Simulation summary

compound; space group; case; functional; remark; result; measured
orthorhombic strontium hydroxide; Pnma; -; PBEsol; -; mean atomic volume 11 A^3/atom; -
Nowotny chimney-ladder Mn15Si26; -; -; RPBE; -; enthalpy of formation -0.4 eV atom⁻¹; -
rock-salt ytterbium telluride; -; -; r2SCAN+D4; the same as its TO mode, since it is a metal in this method; LO(Γ) frequency 120 1/cm; zone-centre LO phonon = 145 cm⁻¹ (IR)
B2 cesium auride; -; -; BEEF-vdW; -; mean atomic volume 45 A^3/atom; volume = 38.60 Å³/atom (293 K, diffraction)
CuSe3Br; Pmna; -; B3LYP; -; calculated min. direct gap 2.75 eV; -
α-gallium fluoride; -; -; rVV10; -; mean atomic volume 12 A^3/atom; volume = 11.77 Å³/atom (293 K, diffraction)
cubic zirconium nitride; -; -; revTPSS; -; "isotropic shear modulus 155 GPa; Young's modulus of a randomly oriented polycrystal 388 GPa; orientation-averaged Poisson's ratio 0.253; C11 573 GPa; C12 106 GPa; C13 106 GPa"; shear modulus = 153 GPa (rock salt, average shear modulus), Young's modulus = 510 GPa (fcc), Poisson's ratio = 0.25, C11 = 471 GPa (295 K, neutron scattering), C12 = 88 GPa (rock salt)
orthorhombic CePt; Cmcm; -; MACE-MPA-0 (a learned potential that was trained on PBE), at its own relaxed structure and not DFT's; -; mean atomic volume 24 A^3/atom; volume = 23.78 Å³/atom (diffraction)
wurtzite cadmium selenide; P6_3mc; -; r2SCAN+D4; the highest polar mode's; zone-center TO phonon frequency 168 1/cm; zone-centre TO phonon = 172 cm⁻¹ (wurtzite, single crystal, E1)
C40 tantalum disilicide; P6_422; -; HSE06; -; mean atomic volume 14 A^3/atom; volume = 14.47 Å³/atom (diffraction)
NaCl-type silver(I) fluoride; -; -; PBE; -; zone-center TO phonon frequency 159 1/cm; zone-centre TO phonon = 5.1 THz, or 170 cm⁻¹ (NaCl structure)
orthorhombic tungsten ditelluride; -; -; revPBE+D3; without LO-TO splitting; ω_max(Γ) 238 1/cm; -
Ba3MgTa2O9; P-3m1; -; PBE+D3; -; "cell length a 5.782 angstrom; lattice constant c 7.106 angstrom"; a = 5.774, c = 7.095 Å (hexagonal perovskite, ceramic, 298 K)
MnNb2O6; Pbcn; -; PBE+U; -; Mn spin moment 4.24 Bohr magnetons; -
monoclinic gadolinium calcium oxyborate; Cm; -; r2SCAN0; -; "isotropic shear modulus 46.3 GPa; Young's modulus of a randomly oriented polycrystal 122 GPa; orientation-averaged Poisson's ratio 0.318; C11 182 GPa; C12 71.2 GPa; C13 87.7 GPa"; -
hexagonal Zr5Pb3; P6_3/mcm; -; vdW-DF2; -; mean atomic volume 26 A^3/atom; volume = 23.04 Å³/atom (diffraction)
anosovite-type tantalum(V) nitride; -; on the r2SCAN structure; CAM-B3LYP; -; calculated min. direct gap 5.21 eV; -
cubic strontium germanate; Pm-3m; -; r²SCAN; -; ε_inf 4.28; -
C15 ZrMo2; Fd-3m; -; optB88-vdW; -; enthalpy of formation -0.1 eV atom⁻¹; formation enthalpy = -17.4 kJ/mol, or -0.06011 eV/atom (powder, high-temperature direct synthesis calorimetry)
ZnTe; F-43m; -; MS2; -; cell length a 6.070 angstrom; a = 6.101 Å (powder, X-ray diffraction)
monoclinic nickel diphosphide; -; -; r2SCANh; -; calculated E_gap 1.1 eV; band gap = 0.5 eV (monoclinic, polycrystal, thermal gap extrapolated to 0 K, resistivity vs temperature)
Ti2CS; P63/mmc; -; optB86b-vdW; -; "cell length a 3.187 angstrom; lattice constant c 11.212 angstrom"; a = 3.216, c = 11.22 Å (211 MAX phase)
pyrochlore neodymium zirconate; -; -; HSEsol; 4f levels left out; calculated E_gap 5.1 eV; -
monoclinic CuNb3O8; P2_1/c; on the r2SCAN structure; mBJ; -; calculated min. direct gap 0.61 eV; smallest direct gap = 1.45 eV (powder, optical absorption edge)
defect chalcopyrite cadmium indium telluride; I-4; -; r2SCAN0; -; calculated min. direct gap 2.61 eV; smallest direct gap = 1.25 eV (293 K, unpolarized, optical absorption)
monoclinic indium niobate; -; -; HSE06; -; "cell length a 4.844 angstrom; b-axis length 5.791 angstrom; lattice constant c 5.140 angstrom; unit-cell angle β 91.10 deg"; a = 4.836, b = 5.771, c = 5.144 Å (powder X-ray diffraction, on the paper's own axes)
santarosaite (copper metaborate); -; -; PBE+D3; -; ε_inf 4.95; -
scheelite strontium tungstate; I4_1/a; -; PBE+D3; -; ε_inf 3.52; -
CdCl2-type nickel(II) iodide; -; -; PBE; of the electrons alone, at long wavelengths; "refractive index 2.79; refractive index anisotropy (Δn) 0.749"; -
scacchite (manganese chloride); R-3m; -; SCAN; -; mean atomic volume 23 A^3/atom; -
orthorhombic magnesium tetraboride; Pnma; -; r2SCANh; -; "cell length a 5.466 angstrom; b-axis length 4.372 angstrom; lattice constant c 7.404 angstrom"; a = 5.464, b = 4.428, c = 7.472 Å (diffraction, on the paper's own axes)
rhombohedral indium fluoride; R-3c; on the r2SCAN structure; HSE06 with spin-orbit coupling; -; calculated min. direct gap 6.47 eV; band gap = 8.2 eV